Simulation summary

crystal, symmetry, case, method, average volume per atom [Å3/atom], experiment
N₂NbV, P6̄m2, -, LDA, 9.4, -
rock-salt SSr, Fm3̄m, at 4 GPa, r2SCAN, 25.9, SSr (Fm-3m) at ambient pressure: volume = 27.26 Å³/atom (diffraction)